Simulation summary

* Pt3Al (space group Pm-3m): PET-MAD-S 1.6 (machine-learned potential) ΔEf -0.73 eV per atom [expt.: Pt3Al (P4/mbm): formation enthalpy = -280 kJ/mol (quoted from the de Boer 1988 and Pretorius 1991 compilations)]
* Te2Se, sheet: DFT-LDA (remark: doubtful) electron affinity (EA) 5.07 eV
* MgFePdPt (space group #47), 1:1 superlattice: GGA-PBEsol total magnetic moment per atom 0.87 Bohr magnetons per atom
* Ca6SeTeS4 (space group #5): M08-SO computed Eg 4.85 eV